First-principles data

Task: estimate the PBE result for CaIrO3 (Cmcm) (at 8 gigapascals).
Answer: longest O–X distance (X = first-shell neighbor) 2.044 Å and relative volume variation -4.499 %

Task: estimate the PBE result for cubic perovskite BaSnO3 (+2.4% biaxial strain parallel to (110)).
Answer: lowest optical-branch frequency at the BZ center (negative for an imaginary mode) 94.01 1/cm

Task: estimate the PBEsol result for Sr2ZrRuO6 (C2/m) (uniaxially strained by -1.5% along [100]).
Answer: a-axis lattice constant 9.623 Å, lattice parameter b 5.661 Å, cell length c 5.679 Å, mass density 6.050 g/cm^3, average nearest-neighbor distance 2.092 Å and shortest center-to-vertex distance in the Ru coordination polyhedron 1.964 Å

Q: What does PBE+U give for Li6VMn2F18 (P321)?
A: The a-axis lattice constant is 8.579 Å and the cell length c is 4.665 Å.

Task: estimate the PBEsol result for Ni2WSn (Fm-3m).
Answer: formation enthalpy 0.2 eV atom⁻¹

Task: estimate the vdW-DF-cx result for Cd4P6ICl (C2).
Answer: atomic volume 23 Å^3/atom

Q: What does PBEsol give for Co3SeSn2S (R3m)?
A: The atomic volume is 15 Å^3/atom.

As measured, GaP (P63mc) has a band gap of 2.19 eV (nanostructure, film, 10 K, photoluminescence excitation).
Task: estimate the HSE06+D3(BJ) result for wurtzite GaP (P6_3mc).
Answer: computed direct band gap 2.240 eV

Task: estimate the PET-OMat-S (machine-learned potential) result for PdMnTe2Se2 (P2/m) (remark: without LO-TO splitting).
Answer: ω_max(Γ) 240 1/cm

Q: What does PBE give for Pt2NiCu9 (P4/mmm) (+1.2% shear strain between [001] and [100]) (remark: doubtful)?
A: The mean density of states in a window of roughly ±0.4 eV centred on EF is 0.467 states/eV per atom.

Task: estimate the LAK result for Ga2AlBSb4 (Cm).
Answer: CBM effective mass 0.22 m0

Q: What does PBE give for Cs2NaAlCl6 (Fm-3m)?
A: The compression modulus is 20 GPa.

Q: What does MEAM (force field) give for MnFe5Co (Cm) (+0.5% biaxial strain parallel to (100))?
A: The strain energy per atom is 0.675 meV per atom and the average in-plane stress (tensile positive) is 1.827 GPa.

Measurements on Tm (P63/mmc) find a = 3.538, c = 5.551 Å (hcp, 298 K) and a density of 9321 kg/m³ (293 K).
Q: What does PBEsol give for hcp Tm (P6_3/mmc)?
A: The a-axis lattice constant is 3.519 Å, the cell length c is 5.760 Å, the mass density is 9.080 g/cm^3, the average nearest-neighbor distance is 3.519 Å, the shortest center-to-vertex distance in the Tm coordination polyhedron is 3.519 Å and the longest Tm–X distance (X = first-shell neighbor) is 3.525 Å.

Q: What does PBEsol give for ZnCd3Te4 (P-43m)?
A: The atomic volume is 32 Å^3/atom.

Experimentally, Li2S (Fm-3m) has a highest zone-centre phonon of 373 cm⁻¹ (powder, Raman spectroscopy).
Q: What does PBE+D3(BJ) give for Li2S (Fm-3m) (remark: without LO-TO splitting)?
A: The ω_max(Γ) is 407 1/cm.

Task: estimate the r²SCAN result for Cs3Na2Br5 (I4/mmm).
Answer: computed energy gap 4.3 eV

Task: estimate the SCAN result for AlB2N2P (P3m1).
Answer: computed direct band gap 1.756 eV

In experiments on unstrained Ru2FeSn (Fm-3m), the volume is 14.91 Å³/atom (diffraction).
Task: estimate the SevenNet-l3i5 (machine-learned potential) result for Ru2FeSn (Fm-3m) (-1.2% biaxial strain in the (001) plane).
Answer: atomic volume 15 Å^3/atom

Task: estimate the PBE result for ZrAgGe (I4/mmm) (uniaxially strained by +1% along [110]).
Answer: computed energy gap 0.0 eV

Q: What does PBE+D3 give for AlBSb2 (P-6m2)?
A: The formation enthalpy is 1.0 eV atom⁻¹.

Q: What does GFN1-xTB (tight binding) give for WMo3S8 (Pmm2) (-1.5% biaxial strain parallel to (010)) (remark: doubtful: it relaxed to a cell whose proportions differ from the given one's by over 8%)?
A: The atomic volume is 17 Å^3/atom.

Task: estimate the PBEsol result for ScInAl2O6 (R3).
Answer: CBM effective mass 0.41 m0

Task: estimate the r²SCAN result for η-Cu2In (P63/mmc).
Answer: atomic volume 15 Å^3/atom